DFT results

At the HSE06 level, gamma-Ge3N4 [Fd-3m] shows a theoretical E<sub>g</sub>^dir of 3.517 eV.
Measurements on AlSb (zincblende, F-43m) at ambient pressure find a smallest direct gap of 2.3 eV (0 K, at zone centre). According to PBEsol, AlSb (P = 1 GPa) has a theoretical E<sub>g</sub>^dir of 1.587 eV.
At the evGW@r2SCAN level, MgZrF6 [Fm-3m] shows a theoretical E<sub>g</sub>^dir of 12.72 eV.
At the v2-sregTM level, ordered GeS<sub>0.2</sub>Se<sub>0.6</sub>Te<sub>0.2</sub> [R3m] (under biaxial strain of +0.5% in the (0001) plane) shows a theoretical E<sub>g</sub>^dir of 0.672 eV.
According to N12-SX, ordered YAl<sub>0.5</sub>In<sub>0.5</sub>O<sub>3</sub> [Cm] (under biaxial strain of -1% in the (100) plane) has a theoretical E<sub>g</sub>^dir of 4.731 eV.
When unstrained MgGeO3 (Pbca) is measured, the optical gap is 5.68 eV (polycrystal, 295 K, diffuse reflectance). According to TPSS, post-perovskite MgGeO<sub>3</sub> (under biaxial strain of +0.5% in the (100) plane) has a theoretical E<sub>g</sub>^dir of 2.568 eV.
According to HSE06+D3(BJ), TeSe<sub>3</sub>O<sub>8</sub> [Ama2] (uniaxial ε_[010] = -3%, ε<sub>⊥</sub> = 0) has a theoretical E<sub>g</sub>^dir of 4.838 eV, an energy difference ΔE with respect to the unstrained lattice of 1.886 meV per atom and a σ (uniaxial, tension positive) of -1.456 GPa.
According to HSE06, CaTa2O6 [Imm2] has a theoretical E<sub>g</sub>^dir of 4.124 eV.